Computed values

CoPd3 [Pnma] / r²SCAN / largest atom-resolved magnetic moment 2.34 Bohr magnetons / volume magnetization μ0M 0.62 T / magnitude of the spin polarisation P at the Fermi energy 55 % / energy gain of the FM state over the most stable alternative spin configuration 24 meV per magnetic atom; vs measured: CoPd3 (alloy, Fm-3m): saturation moment per atom 0.85 μB (magnetic induction); CoPd3 (phase not stated): ordered moment 2 μB (for Co, neutron diffraction)
Bi8MoAs7S24 [P1] / r2SCAN+rVV10 / largest atom-resolved magnetic moment 1.78 Bohr magnetons / volume magnetization μ0M 0.00 T / energy gain of the FM state over the most stable alternative spin configuration -7 meV per magnetic atom
CrZr15O32 [P1, #1] / r²SCAN (remark: the magnetic order is undecided) / largest atom-resolved magnetic moment 1.80 Bohr magnetons / volume magnetization μ0M 0.04 T / energy gain of the FM state over the most stable alternative spin configuration 0.0 meV per magnetic atom
MnCo3Ga2 [P4/nmm, #129] / r²SCAN / largest atom-resolved magnetic moment 3.14 Bohr magnetons / volume magnetization μ0M 0.00 T / magnitude of the spin polarisation P at the Fermi energy 0.00 % / energy gain of the FM state over the most stable alternative spin configuration -14 meV per magnetic atom
NbMnSi [P-62m, #189] / r²SCAN / largest atom-resolved magnetic moment 2.83 Bohr magnetons / volume magnetization μ0M 0.00 T / magnitude of the spin polarisation P at the Fermi energy 0.00 % / energy gain of the FM state over the most stable alternative spin configuration -78 meV per magnetic atom
Bi7Cu16VO32 [C2, #5] / r2SCAN+U (remark: the magnetic order is undecided) / largest atom-resolved magnetic moment 1.03 Bohr magnetons / volume magnetization μ0M 0.11 T / magnitude of the spin polarisation P at the Fermi energy 95 % / energy gain of the FM state over the most stable alternative spin configuration -3 meV per magnetic atom
Zr2Mo3Co [P63/mmc] / r²SCAN / largest atom-resolved magnetic moment 1.55 Bohr magnetons / volume magnetization μ0M 0.00 T / magnitude of the spin polarisation P at the Fermi energy 0.00 % / energy gain of the FM state over the most stable alternative spin configuration -42 meV per magnetic atom
olivine MgMnGeO4 / HSE / largest atom-resolved magnetic moment 4.24 Bohr magnetons / volume magnetization μ0M 0.00 T / energy gain of the FM state over the most stable alternative spin configuration -16 meV per magnetic atom
Ti6In2O [C2/m] / r²SCAN / largest atom-resolved magnetic moment 0.51 Bohr magnetons / volume magnetization μ0M 0.00 T / magnitude of the spin polarisation P at the Fermi energy 0.00 % / energy gain of the FM state over the most stable alternative spin configuration -19 meV per magnetic atom
TaV2Te6 [C2/m, #12] / r2SCAN+rVV10 / largest atom-resolved magnetic moment 1.74 Bohr magnetons / volume magnetization μ0M 0.00 T / magnitude of the spin polarisation P at the Fermi energy 0.00 % / energy gain of the FM state over the most stable alternative spin configuration -4 meV per magnetic atom
ZrMoO4 [I4_1/amd, #141] / r2SCAN+rVV10 / largest atom-resolved magnetic moment 1.24 Bohr magnetons / volume magnetization μ0M 0.00 T / energy gain of the FM state over the most stable alternative spin configuration -4 meV per magnetic atom
ScCoGe [Pnma, #62] / r²SCAN / largest atom-resolved magnetic moment 1.00 Bohr magnetons / volume magnetization μ0M 0.00 T / magnitude of the spin polarisation P at the Fermi energy 0.00 % / energy gain of the FM state over the most stable alternative spin configuration -41 meV per magnetic atom
Sr23Ca8AgO32 [P4/mmm, #123] / r2SCAN0 (remark: the magnetic order is undecided) / largest atom-resolved magnetic moment 0.42 Bohr magnetons / volume magnetization μ0M 0.01 T
ordered ScIn0.75Ga0.25 [P4/mmm, #123] / r²SCAN (remark: the magnetic order is undecided) / largest atom-resolved magnetic moment 0.41 Bohr magnetons / volume magnetization μ0M 0.00 T / magnitude of the spin polarisation P at the Fermi energy 0.00 % / energy gain of the FM state over the most stable alternative spin configuration -4 meV per magnetic atom
Sc2CuAl3 [P6_3/mmc, #194] / r²SCAN (remark: the magnetic order is undecided) / largest atom-resolved magnetic moment 0.10 Bohr magnetons / volume magnetization μ0M 0.04 T / magnitude of the spin polarisation P at the Fermi energy 13 % / energy gain of the FM state over the most stable alternative spin configuration 0.0 meV per magnetic atom
Hf4FeN2 [Cmcm] / r²SCAN (remark: the magnetic order is undecided) / largest atom-resolved magnetic moment 1.31 Bohr magnetons / volume magnetization μ0M 0.00 T / magnitude of the spin polarisation P at the Fermi energy 0.00 % / energy gain of the FM state over the most stable alternative spin configuration -3 meV per magnetic atom
Ti15OsS32 [C2/m] / r2SCANh (remark: the magnetic order is undecided) / largest atom-resolved magnetic moment 1.04 Bohr magnetons / volume magnetization μ0M 0.02 T
barium nickel fluoride [Cmc2_1, #36] / r²SCAN / largest atom-resolved magnetic moment 1.68 Bohr magnetons / volume magnetization μ0M 0.00 T / energy gain of the FM state over the most stable alternative spin configuration -49 meV per magnetic atom; vs measured: ordered moment 1.96 μB (orthorhombic, for Ni, 4.2 K)
Fe6PbGe [P4/mmm, #123] / r²SCAN / largest atom-resolved magnetic moment 2.83 Bohr magnetons / volume magnetization μ0M 1.73 T / magnitude of the spin polarisation P at the Fermi energy 33 % / energy gain of the FM state over the most stable alternative spin configuration 115 meV per magnetic atom
NiPt2Zn [P4/mmm] / r²SCAN / largest atom-resolved magnetic moment 0.90 Bohr magnetons / volume magnetization μ0M 0.26 T / magnitude of the spin polarisation P at the Fermi energy 38 % / energy gain of the FM state over the most stable alternative spin configuration 6 meV per magnetic atom
Co28Al [I-43m, #217] / r²SCAN / largest atom-resolved magnetic moment 1.97 Bohr magnetons / volume magnetization μ0M 1.84 T / magnitude of the spin polarisation P at the Fermi energy 56 % / energy gain of the FM state over the most stable alternative spin configuration 127 meV per magnetic atom
Ca12Fe8Zr7TiSi4O48 [P-1] / r2SCAN+U / largest atom-resolved magnetic moment 3.78 Bohr magnetons / volume magnetization μ0M 0.00 T / energy gain of the FM state over the most stable alternative spin configuration -11 meV per magnetic atom
CoSi15N32 [R-3] / r²SCAN (remark: the magnetic order is undecided) / largest atom-resolved magnetic moment 0.78 Bohr magnetons / volume magnetization μ0M 0.03 T / energy gain of the FM state over the most stable alternative spin configuration 0.0 meV per magnetic atom
AgIrF6 [R-3, #148] / r²SCAN / largest atom-resolved magnetic moment 0.80 Bohr magnetons / volume magnetization μ0M 0.00 T
Tb2MnIr3 [P6_3/mmc, #194] / r²SCAN (remark: 4f moments left out) / largest atom-resolved magnetic moment 3.49 Bohr magnetons / volume magnetization μ0M 0.00 T / magnitude of the spin polarisation P at the Fermi energy 0.00 % / energy gain of the FM state over the most stable alternative spin configuration -86 meV per magnetic atom
Hg12Cd11NiO24 [C2/m, #12] / r²SCAN (remark: the magnetic order is undecided) / largest atom-resolved magnetic moment 1.63 Bohr magnetons / volume magnetization μ0M 0.03 T / energy gain of the FM state over the most stable alternative spin configuration 0.0 meV per magnetic atom
Sr2Fe2OSe2F2 [I4/mmm, #139] / r2SCAN+U / largest atom-resolved magnetic moment 3.34 Bohr magnetons / volume magnetization μ0M 0.00 T / energy gain of the FM state over the most stable alternative spin configuration -51 meV per magnetic atom
ordered Ca4Mg0.5Zn0.5Fe3Si8O24 [C2, #5] / r2SCAN+U (remark: the magnetic order is undecided) / largest atom-resolved magnetic moment 3.48 Bohr magnetons / volume magnetization μ0M 0.10 T / energy gain of the FM state over the most stable alternative spin configuration -1 meV per magnetic atom
MgMnTe2 [P-3m1] / r2SCAN+rVV10 / largest atom-resolved magnetic moment 4.45 Bohr magnetons / volume magnetization μ0M 0.00 T / energy gain of the FM state over the most stable alternative spin configuration -15 meV per magnetic atom
CaMn2P2 [I4/mmm] / r²SCAN / largest atom-resolved magnetic moment 3.52 Bohr magnetons / volume magnetization μ0M 0.00 T / energy gain of the FM state over the most stable alternative spin configuration -308 meV per magnetic atom; vs measured: CaMn2P2 (P-3m1): ordered moment 4.2 μB (single crystal, for Mn, 6 K, single-crystal neutron diffraction)
VCr3Ga2C2 [P3m1, #156] / r²SCAN / largest atom-resolved magnetic moment 1.61 Bohr magnetons / volume magnetization μ0M 0.00 T / magnitude of the spin polarisation P at the Fermi energy 0.00 % / energy gain of the FM state over the most stable alternative spin configuration -52 meV per magnetic atom
EuPd2Al3 [P6/mmm, #191] / r²SCAN (remark: the magnetic order is undecided) / largest atom-resolved magnetic moment 6.76 Bohr magnetons / volume magnetization μ0M 0.76 T / magnitude of the spin polarisation P at the Fermi energy 45 % / energy gain of the FM state over the most stable alternative spin configuration 1 meV per magnetic atom